Formula; Symmetry; System; Theory; Calculated minimum direct band gap [eV]; experimental value
Sr2AuP; Fm-3m; -; PBEsol0; 1.794; -
triclinic SnPb₂O₄; P1, triclinic; -; hybrid DFT (HSE06); 2.992; -
tetragonal YNbO₄; I4₁/a, tetragonal; uniaxial ε_[001] = +1.5%, ε⊥ = 0; DD-RSH-CAM+SOC; 6.994; unstrained YNbO4 (monoclinic fergusonite, C2/c): band gap = 4.55 eV (powder, UV-vis diffuse reflectance)
rhombohedral CdZn₃S₂Se₂; R3m, rhombohedral; constrained to the MgZn₃S₂Se₂ lattice; hybrid DFT (HSE06); 1.892; -